Computed values

Within LDA, W2Pt (space group Fm-3m) is found to have an energy of formation of 0.9 eV per atom.

rock-salt GeSe (space group Fm-3m) was studied in LDA, where its volume equals 21 Å³ per atom. In the lab, GeSe (Pnma) shows a volume of 22.91 Å³/atom (diffraction).

BaSrTi2O6 (space group Amm2) was studied in PBEsol, where its computed smallest direct gap equals 2.468 eV. Experiment gives BaSrTi2O6 (alloy, Pm-3m) a smallest direct gap of 3.96 eV (film, optical transmittance).

Within r2SCAN, 10H-ZnS (+1.6% (0001) biaxial strain) is found to have a strain normal to the (0001) plane of -0.891 %.

Within PBEsol, Mn2ReCSn (space group P4/mmm, no. 123) (+0.5% (001) biaxial strain) is found to have a net moment of 0.5 μB per atom.

Cd3S2Te (space group P3m1) was studied in PBEsol, where its bulk modulus equals 52 GPa.

InGaAl4P6 (space group C222, no. 21) (ε_[010] = -1.5%, uniaxial) was studied in SevenNet-l3i5 (machine-learned potential), where its energy relative to the unstrained cell equals 1.028 meV/atom and its uniaxial stress, positive in tension equals -0.999 GPa.

Zn3SeTe2 (space group P3m1, no. 156) was studied in PBEsol+D3, where its hole mass (harmonic mean over directions) equals 0.193 m_e, its shear modulus (Hill average) equals 21.23 GPa, its Young's modulus (Hill average) equals 56.78 GPa, its elastic constant C11 equals 92.87 GPa and its elastic constant C12 equals 44.51 GPa.

Within SevenNet-0 (machine-learned potential), cattierite (CoS2) is found to have an energy of formation of -0.3 eV per atom. In experiments on CoS2 (Pa-3), the formation enthalpy is -33.5 kcal/mol (298 K).

Mg2PBr (space group R3m, no. 160) (-3% (11-20) biaxial strain) was studied in PBE, where its computed band gap equals 0.3 eV.

PbTi2SnO6 (space group P4/mmm, no. 123) was studied in r2SCAN, where its energy of formation equals -2.5 eV per atom.

Within MEAM (force field), hcp Li (+3.6% (11-20) biaxial strain) is found to have a lowest optical phonon at the zone centre (negative if imaginary) of 101.0 cm⁻¹.

Ni3Al4 (space group C2/m) was studied in LDA, where its volume equals 13 Å³ per atom.

Within PBEsol, YLuH6O6 (space group P-6) is found to have a lowest optical phonon at the zone centre (negative if imaginary) of -136.3 cm⁻¹, a mean electronic relative permittivity of 3.480, a long-wavelength refractive index (mean over directions) of 1.866 and a birefringence (extraordinary less ordinary index) of 0.072.

W2SSeTe2 (space group P3m1, no. 156) was studied in GLLB-SC (remark: doubtful), where its mean electron mass equals 0.57 electron masses.

ScTi3C4 (space group Cmmm) was studied in GFN1-xTB (tight binding), where its volume equals 10 Å³ per atom.

Within optB88-vdW, ScTaV2Re2 (space group Imm2, no. 44) (shear strain of +2.25% between the [001] and [010] directions) is found to have a computed band gap of 0.0 eV.

Li4Au2InSn (space group R3m) was studied in MACE-MPA-0 (machine-learned potential), where its shear modulus (Hill average) equals 23.52 GPa, its Young's modulus (Hill average) equals 61.81 GPa, its elastic constant C11 equals 101.7 GPa, its elastic constant C12 equals 37.35 GPa, its elastic constant C13 equals 26.51 GPa and its elastic constant C33 equals 113.9 GPa.

Within PET-OMat-S (machine-learned potential), HgMgSeTe (space group P4/mmm, no. 123) is found to have a bulk modulus of 51 GPa.

Within LDA, TaWSSe3 (space group P3m1) (-3% uniaxial strain along [11-20]) is found to have a density of states within about 0.2 eV of the Fermi level of 0.455 states/eV per atom.

Within HSE06, InGa2AlSb4 (space group Pmm2, no. 25) (-2.4% (001) biaxial strain) is found to have a computed band gap of 0.8 eV.

LaMnCo (space group Imma, no. 74) was studied in PBE, where its net moment equals 1.0 μB per atom.

NaMnF3 (space group Pm-3m, no. 221) was studied in TPSS (remark: doubtful: it includes the strain energy of another functional's geometry), where its energy of formation equals -2.4 eV per atom.

Ni4SeTe3 (space group P-3m1, no. 164) (P-3m1 ordered phase, 25% dissimilar pairs) was studied in AM05, where its energy relative to the P-6m2 order equals 3.691 meV/atom.

Within HSE06, Sr2SnRuO6 (space group I4/m) is found to have a computed band gap of 1.8 eV.

Within PBE, LaAlO3 (space group I4/mcm, no. 140) (+2% [001] uniaxial strain, lateral dimensions fixed) is found to have a computed band gap of 3.4 eV. Experiment gives unstrained LaAlO3 (amorphous) a band gap of 5.6 eV.

BaGe6N8 (space group Imm2, no. 44) was studied in HSE06@PBE, where its computed band gap equals 4.2 eV.

InBP2 (space group R3m, no. 160) was studied in PBEsol, where its energy of formation equals 0.1 eV per atom.

Within r2SCAN, scheelite-type HfGeO4 (ε_[110] = +2.25%, uniaxial) is found to have an energy relative to the unstrained cell of 4.821 meV/atom and a uniaxial stress, positive in tension of 6.629 GPa.

Within PBE, a sheet of Bi4Sb2Se9 is found to have an ionization potential of 5.9 eV.

Within PBEsol, InGaAl2AsP2Sb (space group Pm, no. 6) (shear strain of +0.75% between the [001] and [010] directions) is found to have an energy relative to the unstrained cell of 0.119 meV/atom and a shear stress of 0.210 GPa.

L12 Ag3In (under 15 GPa) was studied in CHGNet 0.3.0 (machine-learned potential), where its volume equals 17 Å³ per atom. Experimentally, Ag3In (Pm-3m) at ambient pressure has a volume of 17.79 Å³/atom (diffraction).